{"formula": "Na₂MgSi₅O₁₂", "sg": "P2/c, No. 13", "xc": "r²SCAN", "remark": "without LO-TO splitting", "maximum zone-center phonon frequency (no LO-TO splitting) [cm-1]": 1162}
{"formula": "Rb₂Ge₂S₅", "sg": "C2/c, No. 15", "xc": "r2SCAN+rVV10", "remark": "without LO-TO splitting", "maximum zone-center phonon frequency (no LO-TO splitting) [cm-1]": 478}
{"formula": "AuPS₂", "sg": "Pm, No. 6", "xc": "r2SCAN+rVV10", "remark": "without LO-TO splitting", "maximum zone-center phonon frequency (no LO-TO splitting) [cm-1]": 591}
{"formula": "AgCuPS₄", "sg": "I4̄, No. 82", "xc": "r²SCAN", "remark": "without LO-TO splitting", "maximum zone-center phonon frequency (no LO-TO splitting) [cm-1]": 531}
{"formula": "SrCaGaGeN", "sg": "P2₁/m, No. 11", "xc": "r²SCAN", "remark": "without LO-TO splitting", "maximum zone-center phonon frequency (no LO-TO splitting) [cm-1]": 654}
{"formula": "K₃NpO₂F₅", "sg": "I4₁/amd, No. 141", "xc": "r²SCAN", "remark": "has imaginary modes; without LO-TO splitting", "maximum zone-center phonon frequency (no LO-TO splitting) [cm-1]": 872}
{"formula": "RbCaFe₄As₄", "sg": "P4/mmm, No. 123", "xc": "r²SCAN", "remark": "has imaginary modes; without LO-TO splitting", "maximum zone-center phonon frequency (no LO-TO splitting) [cm-1]": 272}
{"formula": "La₂OSe₂", "sg": "Pnma, No. 62", "xc": "r2SCAN+rVV10", "remark": "without LO-TO splitting", "maximum zone-center phonon frequency (no LO-TO splitting) [cm-1]": 449}
{"formula": "AgSeF₅", "sg": "Cc, No. 9", "xc": "r²SCAN", "remark": "without LO-TO splitting", "maximum zone-center phonon frequency (no LO-TO splitting) [cm-1]": 684}
{"formula": "NiPdSi₂", "sg": "P2₁/m, No. 11", "xc": "r²SCAN", "remark": "without LO-TO splitting", "maximum zone-center phonon frequency (no LO-TO splitting) [cm-1]": 396}
{"formula": "alpha-strontium orthophosphate", "experimental value": "highest zone-centre phonon = 1071 cm⁻¹ (powder, Raman)", "xc": "r²SCAN", "remark": "without LO-TO splitting", "maximum zone-center phonon frequency (no LO-TO splitting) [cm-1]": 1071}
{"formula": "CsTbCdSe3", "sg": "Cmcm", "xc": "r2SCAN+rVV10", "remark": "without LO-TO splitting", "maximum zone-center phonon frequency (no LO-TO splitting) [cm-1]": 212}
{"formula": "Zr3SiO8", "sg": "I-42m", "xc": "r²SCAN", "remark": "without LO-TO splitting", "maximum zone-center phonon frequency (no LO-TO splitting) [cm-1]": 847}
{"formula": "ordered Mg₀.₈₇₅Cd₀.₀₆₂₅Zn₀.₀₆₂₅O", "sg": "Pmmm, No. 47", "xc": "r²SCAN", "remark": "without LO-TO splitting", "maximum zone-center phonon frequency (no LO-TO splitting) [cm-1]": 647}
{"formula": "RbTbS₂", "sg": "R3̄m, No. 166", "xc": "r2SCAN+rVV10", "remark": "without LO-TO splitting", "maximum zone-center phonon frequency (no LO-TO splitting) [cm-1]": 278}
{"formula": "MnF5", "sg": "Pnma", "xc": "r2SCAN+U+rVV10", "remark": "has imaginary modes; without LO-TO splitting", "maximum zone-center phonon frequency (no LO-TO splitting) [cm-1]": 773}